| compound | symmetry | system | method | remark | result | measured |
|---|---|---|---|---|---|---|
| Cu6HgTi2Se8 | P-4m2 | temperature: 300, bands: hse06, carriers: electrons, doping: 19 | phonons at Γ and the response to a field (r2SCAN) | - | εs (AMSET input) 10.9; effective phonon energy for polar optical scattering 14 meV | - |
| Nd9Th | P4/m | - | r2SCAN+rVV10 | - | density 7.37 g cm⁻³; E_compound − E_competing phases 26 meV atom⁻¹; electronic density of states at the Fermi level N(EF) 1.31 per eV per atom | - |
| 2H-NbS₂ | P6₃/mmc, #194 | - | r2SCAN+rVV10 | - | formation energy from the elements -1.23 eV/atom | NbS2 (phase not stated): formation enthalpy -356 kJ/mol (298.15 K) |
| LiFe2Rh3O8 | P4332 | - | r2SCAN+U | - | magnetic moment 0.00 μB/atom | - |
| Mg₈ScN₂ | P3̄m1, #164 | - | phonons alone in r2SCAN, at 300 K | - | electron mean free path λ at 300 K (r2SCAN) 18.5 nm | - |
| WSb₂O₆ | Pc, #7 | - | r2SCAN, at 0 K, by one route | - | Psp 32.7 μC/cm² | - |
| CaFeCoB6 | Imm2 | (110) surface | r2SCAN | - | surface energy 2.13 J/m2 | - |
| SOF₂ | P2₁2₁2₁, #19 | - | optB86b-vdW | - | density 2.18 g cm⁻³; E_compound − E_competing phases 13 meV atom⁻¹ | - |
| TaAg₃Te₄ | P4̄3m, #215 | temperature: 600, bands: hse06, carriers: holes, doping: 19 | r2SCAN's bands fitted to HSE06's (with spin-orbit coupling) | - | bandgap of the input band structure (HSE06 with SOC) 1.75 eV | - |
| KTlBaZn2Si2Te8 | P222 | temperature: 300 | r2SCAN | - | lattice contribution to the thermal conductivity at 300 K, maximized over direction (Boltzmann equation, r2SCAN functional) 0.61 W/(m K); average LTC at 300 K excluding isotope scattering, from r2SCAN Boltzmann transport calculations 0.37 W/(m K); four-phonon contribution to the total scattering rate of heat-carrying phonons at 300 K (BTE, r2SCAN) 23.3 %; κ-weighted median phonon MFP (r2SCAN, BTE, 300 K) 3.0 nm; κ_lat along the a axis at 300 K from the phonon Boltzmann equation in r2SCAN 0.21 W/(m K); κL along b at 300 K (r2SCAN, phonon BTE) 0.27 W/(m K) | - |
| Al₃InTe₆ | Pm, #6 | gap: HSE06, wavelength: 589, thickness: 500 | r2SCAN with independent particles and HSE06's gap | - | polarization anisotropy of the absorption onset 0.84 eV; abs. coeff. (589 nm) 1.68 per μm; maximum theoretical power conversion efficiency (PCE) of a solar absorber layer 500 nm thick 20.8 %; high-frequency dielectric constant ε∞ in the independent-particle approximation 7.37 | - |
| In₄Tl₂GeSe₈ | P4, #75 | - | r2SCAN+rVV10 | - | V/N 27.5 Å³/atom | - |
| SF₇B | I4̄, #82 | (101) surface | r2SCAN+rVV10 | perhaps lowered by a distortion | surface energy 0.09 J/m2 | - |
| TiGaLaPbO₆ | R3, #146 | - | r2SCANh | - | magnetic moment 0.00 μB/atom | - |
| Cr4O5S | P321 | - | r2SCAN+U | - | formation energy from the elements -2.01 eV/atom | - |
| MoInS₃ | P312, #149 | - | rev-vdW-DF2 | - | E_compound − E_competing phases 31 meV atom⁻¹ | - |
| Si₁₁As₄ | F4̄3m, #216 | (110) surface | r2SCAN | may be polar | surface energy 1.31 J/m2 | - |
| SbTeI | C2/m, #12 | - | r2SCAN+rVV10 | - | shear modulus μ 10 GPa; Young's modulus 26 GPa | - |
| SnZrO₄ | Pmn2₁, #31 | - | r2SCAN | - | shear modulus μ 98 GPa; Young's modulus 255 GPa | - |
| Be₃GeSiON₄ | Imm2, #44 | - | HSE06 | - | formation energy from the elements -1.34 eV/atom | - |
| BNH₂ | Pmc2₁, #26 | - | r2SCAN+rVV10 | - | density 1.27 g cm⁻³; E_compound − E_competing phases 126 meV atom⁻¹; crystal binding energy relative to isolated atoms 4.52 eV/atom | BNH2 (tetragonal, P41212): density 1.115 g/cm³ (115 K, calculated from lattice parameters) |
| Sn₂GaTa₅ | I4/mcm, #140 | (001) surface | r2SCAN | - | workfunction 3.95 eV | - |
| Gd2ZrO5 | Cmcm | - | r2SCAN | - | formation energy from the elements -3.72 eV/atom | - |
| BiSc₃Sb₂ | Cmcm, #63 | - | the Boltzmann equation for a metal (on r2SCAN's electron-phonon coupling, with PBEsol's spin-orbit correction) | - | r2SCAN electron mean free path at 300 K, including any spin-orbit correction 21.9 nm; phonon-limited electrical resistivity at 300 K 28.34 uOhm cm; r2SCAN resistivity of a square wire of width 8 nm at 300 K, including any spin-orbit correction 69.2 uOhm cm; Drude momentum relaxation time of electrons at 300 K in r2SCAN, with any spin-orbit coupling correction included 44.3 fs; resistivity anisotropy ρ_max/ρ_min (r2SCAN, with any spin-orbit correction) 1.83; electrical resistivity due to phonon scattering at 300 K in the direction of highest conductivity (r²SCAN plus any spin-orbit coupling correction) 23.92 uOhm cm | - |
| Sr3AgHBrF3 | Pmmn | - | r2SCAN | - | V/N 20.1 Å³/atom | - |
| Ag₃BO₃-I | R32, #155 | - | HSE06 | - | formation energy from the elements -0.88 eV/atom | - |
| GaGe₆As | I4̄2m, #121 | - | HSE06 | - | computed Eg 0.61 eV | - |
| GaSi2P | R3m | - | r2SCAN | - | computed direct gap Eg^dir 1.57 eV | - |
| Cs₄B₆Bi₅Sb₆ | R3, #146 | - | HSE06 | - | computed direct gap Eg^dir 0.78 eV; density 5.09 g cm⁻³; E_compound − E_competing phases 61 meV atom⁻¹ | - |
| NaLi2Ba3Ag2Po2Te6 | Cmm2 | - | r2SCAN+rVV10, for the best-conducting or the mean polarisation | - | first plasmon energy Ep (best-conducting or mean polarisation) 2.07 eV | - |
| Mo₂Hf | Fd3̄m, #227 | - | r2SCAN | - | formation energy from the elements -0.17 eV/atom | formation enthalpy -19.2 kJ/mol (powder, high-temperature direct synthesis calorimetry) |
| Be₈Ni₁₁Ti | P4/mmm, #123 | (115) surface, NSP calculation | r2SCAN | - | workfunction 5.14 eV | - |